Calculations on C15 ZrMo2 (+1.6% uniaxial strain along [110]) with r²SCAN yield a volume per atom of 18.4 Å³ per atom. As measured, unstrained ZrMo2 (Fd-3m) has a volume of 18.36 Å³/atom (diffraction).

Calculations on delafossite CuAlO2 (space group R-3m) with PET-MAD-S 1.6 (machine-learned potential) yield a volume per atom of 9.9 Å³ per atom. Experiment gives it a volume of 10.04 Å³/atom (diffraction).

With MACE-MPA-0 (machine-learned potential), we obtain for CdS (space group P63mc) (on the lattice of CdSe) a VRH shear modulus G of 16.78 GPa, a Hill-averaged Young's modulus of 41.11 GPa, a C11 of 47.97 GPa, a C12 of 16.00 GPa, a C13 of 10.63 GPa and a C33 of 53.86 GPa. In the lab, unstrained CdS (P63mc) shows a Young's modulus of 42 GPa, a C11 of 90.7 GPa and a C33 of 93.97 GPa (quoted from Bolef et al.). In the lab, unstrained CdS (hexagonal, P63mc) shows a shear modulus of 15 GPa (polycrystal, 293 K), a C12 of 52.08 GPa (single crystal, 298 K) and a C13 of 46.38 GPa (single crystal).

Calculations on ordered In0.25Ga0.75N (space group Cm) with PBEsol yield a volume per atom of 12.4 Å³ per atom.